- C10H4F2O2Te (Pnma): HSE06+D3 bulk elastic modulus 9 GPa
- BaSrRhGe (R3m), -3% biaxial strain in the (0001) plane: SCAN (remark: doubtful) Fermi-surface average of v_F 2.755 10⁵ m/s
- Cd4ZnSeTe4 (R3m): Stillinger-Weber (force field) frequency of the lowest Γ-point optical mode (negative values denote imaginary frequencies) 30.35 cm^-1
- Mn-Ni-Al compound MnNi2Al3 (P4/mmm): PET-OMat-S (machine-learned potential) modulus of rigidity (Hill average) 73.51 GPa, Young's modulus (Voigt–Reuss–Hill average) 190.2 GPa, C11 233.5 GPa, C12 104.3 GPa, C13 133.9 GPa, C33 176.1 GPa
- Ta-Fe compound Ta7Fe (Im-3m): DFT (r2SCAN) DOS near E_F (about ±0.2 eV) 1.118 states/eV per atom
- Nb-Mo compound Nb2Mo5 (C2/m), -1.5% biaxial strain in the (001) plane: hybrid DFT (HSE06) DOS near E_F (about ±0.2 eV) 0.403 states/eV per atom, E(ε) − E(0) 11.09 meV atom⁻¹, mean biaxial stress (tension positive) -7.619 GPa
- Al4N2AsSb (Pmm2), -1% biaxial strain in the (100) plane: hybrid DFT (HSE06) calculated energy gap 0.00 eV
- SiSb4Te7 (P-3m1), +1.2% biaxial strain in the (0001) plane: DFT-LDA calculated minimum direct band gap 0.146 eV
- Ru-Co-Ni compound Ru5CoNi2 (I4/mmm): MS2 magnetic moment 0.22 μB/atom
- Ag3AsO4 (R3c), -1% uniaxial strain along [11-20]: DFT (PBEsol) mean atomic volume 14.2 A^3/atom; vs measured: unstrained Ag3AsO4 (P-43n): volume 14.31 Å³/atom (diffraction)
- uranium iron phosphide (UFe2P2) (P4/nmm): DFT (PBEsol) lattice constant a 3.862 Å, unit cell dimension c 8.814 Å, ρ 10.40 g/cm^3, avg. NN distance r_NN 2.348 Å, shortest U–X distance (X in the first shell) 2.914 Å, distance from U to its farthest first-shell neighbor 3.400 Å
- NiCo3Ti2SiGe3 (P1): DFT (r2SCAN) distance from Ti to its farthest first-shell neighbor 3.219 Å
- Sr-Co-Ga compound SrCo2Ga5 (Immm): HSE12s DOS near E_F (about ±0.2 eV) 0.427 states/eV per atom
- Sn2Ge2Si3 (R3m): DFT (r2SCAN) calculated energy gap 0.00 eV
- manganese sulfide (MnS2) (P63mc): optPBE-vdW mean atomic volume 18.9 A^3/atom; vs measured: MnS2 (Pa-3): volume 18.76 Å³/atom (diffraction)
- magnesium copper indium selenide (Mg2CuInSe4) (P1), P1 order with 54% unlike pairs: DFT (PBEsol) mean atomic volume 25.1 A^3/atom
- Mn-Ga-Al-In compound Mn2Ga2AlIn (Amm2): PBEsol+DMFT largest long-lived d-shell local moment in the paramagnetic state 1.504 μ_B, maximum short-time (τ = 0) d-shell moment 2.393 μ_B, m*/m_band 3.335
- Co2Fe4SiGe (P-4m2): DFT (PBEsol) DOS near E_F (about ±0.2 eV) 0.438 states/eV per atom, spin polarisation in the vicinity of the Fermi level 38.14 %, maximum site-projected spin moment 2.641 μ_B
- W2Si3C5 (Imm2), +3% uniaxial strain along [010]: DFT (PBEsol) (remark: doubtful: the cells may differ in a second way, such as a distortion that only some of them made, so their differences needn't come from the stated change) mean atomic volume 11.4 A^3/atom
- tungsten indium oxide (W3InO9) (P6mm): DFT (r2SCAN) DOS near E_F (about ±0.4 eV) 0.164 states/eV per atom
- Hf2SnS4Se2 (P3m1), +0.75% biaxial strain in the (0001) plane: SevenNet-l3i5+D3(BJ) (machine-learned potential) mean atomic volume 23.1 A^3/atom
- infinite-layer CuCaO2: BLYP mean atomic volume 12.6 A^3/atom
- VHf2SSe5 (P3m1): DFT-LDA (remark: doubtful: it includes the strain energy of another functional's geometry) E_form -1.09 eV atom⁻¹
- TiIr2 (I41/amd): SevenNet-l3i5 (machine-learned potential) mean atomic volume 14.8 A^3/atom